Simulation summary

Calculations on CaIrAu (Imma) with r²SCAN+rVV10 yield a density of states within about 0.2 eV of the Fermi energy of 0.733 states/eV per atom.
With LDA, we obtain for Ba5 In1 (P4/mmm) (+1% uniaxial strain along [100]) a density of states within about 0.2 eV of the Fermi energy of 1.280 states/eV per atom.
With r2SCAN, we obtain for Pt2In (Fm-3m) (at 15 GPa) a density of states within about 0.2 eV of the Fermi energy of 0.252 states/eV per atom, an average Fermi velocity of 10.77 10⁵ m/s and an enthalpy relative to the P63/mmc phase of 411.5 meV atom⁻¹.
With r2SCAN, we obtain for Au1 Cu1 Pt1 Sc1 (Pmmm) (+0.75% biaxial strain in the (001) plane) a density of states within about 0.2 eV of the Fermi energy of 0.634 states/eV per atom, an average Fermi velocity of 4.091 10⁵ m/s, an E(ε) − E(0) of 0.442 meV atom⁻¹ and an avg. in-plane stress (+ = tension) of 0.989 GPa.
Calculations on Gd3 S1 Sn1 (Pm3̄m) with HSE06 yield a density of states within about 0.2 eV of the Fermi energy of 0.592 states/eV per atom, a degree of spin polarisation around EF of 40.58 % and a maximum local spin moment of 7.064 μB.
With LDA (VWN)+SOC, we obtain for Ir2 Sc3 Zn1 (P4/mmm) a density of states within about 0.2 eV of the Fermi energy of 0.408 states/eV per atom.
Calculations on Cd1 Pd5 Sb1 (P4/mmm) (on the lattice of Pd5InSb) with revTPSS yield a density of states within about 0.2 eV of the Fermi energy of 0.360 states/eV per atom.
With vdW-DF-cx, we obtain for N1 S3 Sn1 (R3̄) (-3.6% uniaxial strain along [11-20], other dimensions held) a density of states within about 0.2 eV of the Fermi energy of 0.220 states/eV per atom.
Calculations on Ir7Ge (Fm-3m) with SCAN+rVV10 yield a density of states within about 0.2 eV of the Fermi energy of 0.686 states/eV per atom.
Calculations on Cu3 Pt2 (R3̄m) (on the lattice of Co2Cu3) with PBEsol yield a density of states within about 0.2 eV of the Fermi energy of 0.349 states/eV per atom.
When unstrained Co0.75Mn0.25 (alloy, Fm-3m) is measured, the ordered moment is 0.6 μB (for Co, average moment). Calculations on MnCo3 (P63/mmc) (-2% biaxial strain in the (0001) plane) with BEEF-vdW yield a density of states within about 0.2 eV of the Fermi energy of 1.535 states/eV per atom, a degree of spin polarisation around EF of 48.15 % and a maximum local spin moment of 1.396 μB.
With PBEsol, we obtain for niggliite (PtSn) a density of states within about 0.2 eV of the Fermi energy of 0.366 states/eV per atom and an average Fermi velocity of 9.674 10⁵ m/s.
Calculations on C1 Ge5 Si4 (Imm2) (+1% biaxial strain in the (001) plane) with PBEsol yield a density of states within about 0.2 eV of the Fermi energy of 0.130 states/eV per atom, an E(ε) − E(0) of 1.805 meV atom⁻¹ and an avg. in-plane stress (+ = tension) of 1.537 GPa.
Calculations on S1 Ta1 Te3 Zr1 (P3m1) with LDA yield a density of states within about 0.2 eV of the Fermi energy of 0.673 states/eV per atom.
With r2SCAN, we obtain for Ga1 Ru2 Sc3 (P4/mmm) (+2% biaxial strain in the (001) plane, other dimensions held) a density of states within about 0.2 eV of the Fermi energy of 0.463 states/eV per atom, an E(ε) − E(0) of 11.99 meV atom⁻¹ and an avg. in-plane stress (+ = tension) of 5.327 GPa.
With AM05, we obtain for As2 Li1 Ni2 (I4/mmm) a density of states within about 0.2 eV of the Fermi energy of 0.554 states/eV per atom.
With WC, we obtain for Ti3Sn (Pm-3m) (+1.2% biaxial strain in the (110) plane) a density of states within about 0.2 eV of the Fermi energy of 1.514 states/eV per atom and an average Fermi velocity of 1.800 10⁵ m/s.
With PBEsol, we obtain for In3 Pt2 (P3̄m1) (-1% uniaxial strain along [11-20]) a density of states within about 0.2 eV of the Fermi energy of 0.244 states/eV per atom and a uniaxial tensile stress (negative in compression) of -0.933 GPa.
With LDA, we obtain for Al1 Se2 (P3̄m1) a density of states within about 0.2 eV of the Fermi energy of 0.660 states/eV per atom and an average Fermi velocity of 5.313 10⁵ m/s.
Calculations on Ni2 Pd1 Sn4 (R3̄m) with PBEsol yield a density of states within about 0.2 eV of the Fermi energy of 0.349 states/eV per atom.
Calculations on Br5 Ir1 Na2 (P4/mmm) with PBEsol yield a density of states within about 0.2 eV of the Fermi energy of 0.548 states/eV per atom.
With r2SCAN, we obtain for Sb2 Zn1 (P3̄m1) (on the lattice of CdSb2) a density of states within about 0.2 eV of the Fermi energy of 0.385 states/eV per atom and an average Fermi velocity of 8.863 10⁵ m/s.
Calculations on Co3 W1 (P6̄m2) with MVS yield a density of states within about 0.2 eV of the Fermi energy of 0.900 states/eV per atom, an average Fermi velocity of 3.150 10⁵ m/s, a degree of spin polarisation around EF of -51.42 % and a maximum local spin moment of 1.925 μB.
Calculations on Au1 Pd2 V1 (R3̄m) with PBEsol yield a density of states within about 0.2 eV of the Fermi energy of 0.881 states/eV per atom, an average Fermi velocity of 4.186 10⁵ m/s and a ΔE relative to P4/mmm of 67.75 meV atom⁻¹.
Calculations on Co1 Fe1 Ir8 (Cmmm) with r2SCAN yield a density of states within about 0.2 eV of the Fermi energy of 0.906 states/eV per atom, a degree of spin polarisation around EF of -0.03 % and a maximum local spin moment of 3.153 μB.
Calculations on F2 Nb1 O1 (P4/mmm) with PBEsol yield a density of states within about 0.2 eV of the Fermi energy of 0.442 states/eV per atom, an average Fermi velocity of 4.609 10⁵ m/s, a G_VRH of 56.50 GPa, an E_Hill of 149.8 GPa, a C11 of 315.5 GPa and a C12 of 20.74 GPa.
Calculations on Ni6 Zn1 Zr1 (P6̄m2) with HISS yield a density of states within about 0.2 eV of the Fermi energy of 0.230 states/eV per atom, a degree of spin polarisation around EF of 35.08 % and a maximum local spin moment of 0.852 μB.
With r²SCAN+rVV10, we obtain for As2 B1 In2 Sb1 (Imm2) a density of states within about 0.2 eV of the Fermi energy of 0.112 states/eV per atom.
Calculations on Ge3 Hg4 Si1 (Pmm2) with vdW-DF-cx yield a density of states within about 0.2 eV of the Fermi energy of 0.522 states/eV per atom.
Calculations on Mo6InSi (P4/mmm) with MS0 yield a density of states within about 0.2 eV of the Fermi energy of 0.815 states/eV per atom.
With BEEF-vdW, we obtain for Mo1 S2 Se2 Sn1 (Pm) a density of states within about 0.2 eV of the Fermi energy of 0.344 states/eV per atom.
Measurements on AgSbTe2 (alloy, Fm-3m) find a longitudinal speed of sound of 2.758 km/s (97% dense, ultrasonic pulse-echo). Calculations on AgSbTe2 (Amm2) with WC yield a density of states within about 0.2 eV of the Fermi energy of 0.414 states/eV per atom, an average Fermi velocity of 6.545 10⁵ m/s, a G_VRH of 19.34 GPa, an E_Hill of 52.84 GPa, a VRH Poisson's ratio of 0.366 and a longitudinal sound speed in the polycrystalline material of 3.499 km s⁻¹.